Interstitial O in Sc4As3Te (Cmmm) was studied in r2SCAN, where its binding energy of a single interstitial O atom equals 2.58 eV, its volume occupied by a single inserted O atom equals 14.1 Å^3 and its O-induced change in net cell magnetic moment (one atom added) equals 0.00 Bohr magnetons.

Within DD-r2SCANH, Na2Ti3O7-type Li2Ti3O7 is found to have a calculated energy gap of 5.58 eV.

A Mg interstitial defect in CaO was studied in the study of a defect (r2SCAN, against HSE06's band edges, with one trapped carrier's self-interaction removed), where its mid-gap defect formation energy in the most favourable chemical-potential limit equals 2.23 eV and its interstitial E_f at EF = Eg/2 (elemental chemical potential) equals 2.23 eV.

La2Zr2O7 (Fd-3m) was studied in HSE06, where its calculated minimum direct band gap equals 5.60 eV.

Within HSE06, orthorhombic Sr2SnSe4 (Ama2, No. 40) is found to have a calculated minimum direct band gap of 2.89 eV and a calculated band gap in the presence of spin-orbit coupling of 2.77 eV.

the (010) orthorhombic Ga(SH)S surface (Pca21, No. 29) (atoms: as cut) was studied in band alignment in G0W0 (on r2SCAN's bands), where its G0W0 ionization potential equals 7.05 eV and its electron affinity χ at the G_0W_0 level equals 2.90 eV.

Within r2SCAN, tetragonal Ti2VPd (P42/mmc, No. 131) is found to have a ΔHf of -0.29 eV atom⁻¹.

Within r2SCAN, triclinic Ca35PdN12Te18 (P1, No. 1) is found to have a magnetization M of 0.00 μB per atom.

the (102) tetragonal La20Ag3CuS32 surface (I-4, No. 82) was studied in r2SCAN, where its E_surf equals 0.65 J/m².

1T-GeTe2 was studied in r2SCAN+rVV10, where its rigidity modulus equals 9 GPa and its Young's modulus E equals 25 GPa.

Within HSE06, monoclinic CaCoGe2O6 (C2/c, No. 15) is found to have a calculated energy gap of 3.34 eV.

the (321) tetragonal Tl2HgSnTe4 surface (I-42m, No. 121) was studied in r2SCAN, where its E_surf equals 0.24 J/m².

the (100) monoclinic ZnBeGe2N4 surface (Pc, No. 7) was studied in DD-RSH-CAM, as a correction to r2SCAN (remark: from the mean of two faces 0.6 eV apart), where its ionisation potential of the most stable crystal face calculated with DD-RSH-CAM equals 7.11 eV and its DD-RSH-CAM electron affinity equals 2.50 eV.

A neutral Pt vacancy defect in hexagonal BaPt5 (P6/mmm, No. 191) was studied in r2SCAN with the RPA's correction, where its formation energy of a neutral Pt vacancy including the random phase approximation correction equals 1.17 eV.

CeIrSi3 (I4mm) was studied in r2SCAN, where its volume equals 17.6 Å3/atom.

monoclinic BiNi2BP2O10 (P21/m, No. 11) was studied in r2SCAN+U, where its volume equals 10.8 Å3/atom. When BiNi2BP2O10 (P21/m) is measured, the volume is 10.81 Å³/atom (293 K, diffraction).

tetragonal CsNaS (P4/nmm, No. 129) was studied in r2SCAN+rVV10, where its volume equals 29.5 Å3/atom. As measured, it has a volume of 30.43 Å³/atom (diffraction).

Within RPBE, the (100) tetragonal Ti5SiSb2 surface (I4/mcm, No. 140) is found to have a RPBE-calculated hydrogen adsorption energy ΔE_H* of -1.02 eV, a RPBE Ead(OH) of -2.21 eV and a ΔE(*H) − ΔE(*OH) (GGA-RPBE) of 1.19 eV.

monoclinic Y3Au7Si4 (C2/m, No. 12) was studied in r2SCAN, where its volume equals 18.6 Å3/atom.

Within r2SCAN+U, triclinic Y7Mn8TiTe8O48 (P-1, No. 2) is found to have a rigidity modulus of 69 GPa and a Young's modulus E of 179 GPa.

orthorhombic ordered SnTe0.25Se0.75 (Pmn21, No. 31) was studied in r2SCAN+rVV10, where its ΔHf equals -0.39 eV atom⁻¹.

tetragonal LiEu2Zn (P4/mmm, No. 123) was studied in r2SCAN+rVV10, where its ΔHf equals -0.13 eV atom⁻¹.

Within r2SCAN, averaged at 300 K, over all directions, tetragonal ordered Mg0.5Zn0.5S (P-4m2, No. 115) is found to have an avg. mh* of 1.13 m0.

orthorhombic In4Se3 (Pnnm, No. 58) was studied in r2SCAN+rVV10, where its compression modulus equals 34 GPa.